Simulation summary

Task: estimate the CHGNet 0.3.0 (machine-learned potential) result for MgZnTe2 (space group P3m1) (+0.8% biaxial strain in the (0001) plane).
Answer: volume 32.1 Å³ per atom

Q: What does r2SCAN+D3(BJ) give for Cu$_2$ZnSnS$_3$Se (space group C2, No. 5) (remark: doubtful: it includes the strain energy of another functional's geometry)?
A: The energy relative to the P1 order with 50% unlike pairs is 0.909 meV/atom.

Q: What does PBEsol give for CoCuAl (space group P3m1)?
A: The density of states within about 0.2 eV of the Fermi level is 0.876 states/eV per atom, the mean Fermi velocity is 2.536 10⁵ m/s, the spin polarisation near the Fermi level is -48.07 % and the largest spin moment on one atom is 1.015 μB.

Q: What does PBEsol give for YScGa$_4$Al$_2$N$_8$ (space group I$\bar{4}$m2, No. 119)?
A: The mean electron mass is 0.23 electron masses.

Q: What does GLLB-SC give for TiGeN$_2$O (space group Cc, No. 9)?
A: The computed band gap is 4.44 eV.

Q: What does PBEsol give for NaBiZr$_2$O$_6$ (space group R3, No. 146)?
A: The static permittivity is 33.6.

Q: What does LDA give for rhombohedral Al4C3 (space group R-3m)?
A: The volume is 11.1 Å³ per atom.
As measured, it has a volume of 11.42 Å³/atom (diffraction).

Task: estimate the r2SCAN+D3(BJ) result for WNb$_3$Se$_7$Te (space group P3m1, No. 156) (-0.75% biaxial strain in the (0001) plane).
Answer: strain normal to the (0001) plane 0.271 %

Task: estimate the PBE result for HfSnO$_4$ (space group Cmmm, No. 65) (+3% uniaxial strain along [100], other dimensions held) (remark: without LO-TO splitting).
Answer: top optical phonon 711 cm⁻¹

Task: estimate the PBE result for ordered In$_{0.75}$Ga$_{1.25}$NAs (space group P3m1, No. 156) (+1.5% uniaxial strain along [1-100], other dimensions held).
Answer: computed band gap 0.00 eV

Q: What does MACE-MPA-0 (machine-learned potential) give for rocksalt NbN?
A: The bulk modulus is 335 GPa.
As measured, it has a bulk modulus of 348 GPa.

Task: estimate the PBEsol result for ordered Mg$_{0.5}$Zn$_{0.5}$S$_{0.5}$Se$_{0.5}$ (space group P4/mmm, No. 123).
Answer: volume 17.9 Å³ per atom